Ni2LaP2 in I4/mmm, tetragonal / DFT (PBEsol) / volume: 14.9 Å3/atom; vs expt.: volume = 15.47 Å³/atom (diffraction)
Zn4Au2Pt3Rh3 in I4/mmm, tetragonal, -1.6% uniaxial strain along [001] / DFT (PBEsol) / DOS within ~0.4 eV of EF: 0.716 states/eV per atom / strain energy: 0.603 meV atom⁻¹ / uniaxial normal stress (compression negative): -0.766 GPa